GePb3C4 (R3m), under an applied pressure of 15 GPa by GGA-PBEsol → volume 14.4 Å³ per atom
ZrTi2GeO8 (Cm), +3% shear strain between [100] and [010] by LDA → energy relative to the unstrained cell 1.125 meV/atom, shear stress 1.033 GPa
boron nitride (BN) (Fmm2), uniaxial strain ∥ [010]: +1% by GFN1-xTB (tight binding) → volume 9.4 Å³ per atom; vs experiment: unstrained BN (F-43m): volume = 5.91 Å³/atom (diffraction)
Co4ZrCaSi4 (C2/m), -2.25% [010] uniaxial strain, lateral dimensions fixed by PET-OMat-S (machine-learned potential) → energy relative to the unstrained cell 5.820 meV/atom, uniaxial stress, positive in tension -5.911 GPa
GaInPdLa (Cmmm) by GGA-PBEsol → density of states within about 0.2 eV of the Fermi level 0.679 states/eV per atom
InPdK (F-43m), under an applied pressure of 1.5 GPa by GGA-PBEsol → computed band gap 0.00 eV
AlInPAs (Pmm2), uniaxial strain ∥ [100]: +1% by PET-MAD-S 1.6 (machine-learned potential) → volume 24.3 Å³ per atom
Sn4Pt (Ccce), under biaxial strain of +1.5% in the (001) plane, other dimensions fixed by AM05 → density of states within about 0.2 eV of the Fermi level 0.330 states/eV per atom, energy relative to the unstrained cell 4.712 meV/atom, mean in-plane stress, positive in tension 2.220 GPa
GeSn5N8 (Pm) by r²SCAN → electron effective mass 0.13 electron masses
wurtzite cadmium monosulfide by GGA-PBEsol → shear modulus (Hill average) 17.37 GPa, Young's modulus (Hill average) 47.60 GPa, elastic constant C11 85.67 GPa, elastic constant C12 52.24 GPa, elastic constant C13 44.81 GPa; vs experiment: shear modulus = 15 GPa, Young's modulus = 42 GPa, C11 = 84.32 GPa (hexagonal, single crystal), C12 = 58.1 GPa (wurtzite, 300 K), C13 = 46.2 GPa (hexagonal, single crystal)
bismuth oxyselenide (Bi2O2Se) (I4/mmm), uniaxial strain ∥ [001]: -2.4% by GGA-PBEsol → energy relative to the unstrained cell 3.865 meV/atom, uniaxial stress, positive in tension -2.692 GPa
ZnC2S4 (P21/c) by r2SCAN+D3(BJ) → shortest distance from S to its first shell of neighbours 1.676 Å, longest distance from S to its first shell of neighbours 1.686 Å
ZrTi3Si4 (Pmm2) by GGA-PBE → volume 15.8 Å³ per atom
Lu (P63/mmc) by GGA-PBEsol → volume 27.6 Å³ per atom; vs experiment: volume = 29.50 Å³/atom (diffraction)
B4PN3 (P-43m) by r²SCAN → lowest optical phonon at the zone centre (negative if imaginary) 499.9 cm⁻¹
HfAgGa2 (P4/mmm), +3% biaxial strain in the (001) plane by revTPSS → mean Fermi velocity 7.014 10⁵ m/s
Zn3S2Te (I-4m2), -4.5% biaxial strain in the (001) plane by Stillinger-Weber (force field) (remark: without LO-TO splitting) → highest zone-center phonon 461 cm⁻¹
BiSbTe3, free-standing 2D crystal by GGA-PBE → computed band gap 0.80 eV
Fe4PtPdNi2 (Pmm2) by PET-OMat-S (machine-learned potential) → formation energy -0.08 eV per atom
ZnAgCu2 (Fm-3m) by RPBE → density of states within about 0.2 eV of the Fermi level 0.297 states/eV per atom, mean Fermi velocity 12.19 10⁵ m/s
Pt3NiGeSi3 (Pm) by GGA-PBE → volume 15.0 Å³ per atom
Zr2N2O (I4/mmm) by MACE-MPA-0 (machine-learned potential) → volume 18.3 Å³ per atom
low cristobalite (silicon(IV) oxide) by GGA-PBEsol (remark: doubtful: it includes the strain energy of another functional's geometry) → energy relative to the P3221 structure -1.71 meV/atom
Al8Mn4Pr (I4/mmm) by GGA-PBE → volume 15.6 Å³ per atom
TiSiO4 (P-3m1) by GGA-PBEsol → computed band gap 3.33 eV
TaPb2ScO6 (Pmm2) by GGA-PBE → formation energy -2.36 eV per atom
lithium orthoarsenate (Li3AsO4) (I4/mmm), constrained to the Li3TaO4 lattice by SevenNet-0 (machine-learned potential) → lowest optical phonon at the zone centre (negative if imaginary) -346.9 cm⁻¹
Ni2GeSi (P21/m) by GGA-PBE → volume 13.0 Å³ per atom
yttrium monoaluminate (YAlO3) (R-3c) by LDA → volume 9.7 Å³ per atom; vs experiment: YAlO3 (P63/mmc): volume = 12.34 Å³/atom (diffraction)
body-centered cubic columbium by CHGNet 0.3.0 (machine-learned potential) → shear modulus (Hill average) 9.62 GPa, Young's modulus (Hill average) 28.18 GPa, elastic constant C11 163.5 GPa, elastic constant C12 116.0 GPa, elastic constant C44 4.71 GPa, Poisson's ratio (Hill average) 0.464; vs experiment: shear modulus = 37.5 GPa (bcc), Young's modulus = 104.9 GPa (bcc), C11 = 246.5 GPa (bcc, single crystal, 300 K), C12 = 135 GPa (bcc), C44 = 28.73 GPa (bcc, single crystal, 300 K), Poisson's ratio = 0.38 (bcc, 293 K)
SrSn2 (P6/mmm), on the lattice of SrGa2 by GGA-PBEsol → density of states within about 0.2 eV of the Fermi level 0.481 states/eV per atom, elastic constant C11 155.0 GPa, elastic constant C12 227.1 GPa, elastic constant C13 53.65 GPa, elastic constant C33 74.82 GPa, elastic constant C44 33.47 GPa
BC8 elemental tin by LDA → volume 30.2 Å³ per atom; vs experiment: Sn (I41/amd): volume = 27.05 Å³/atom (diffraction)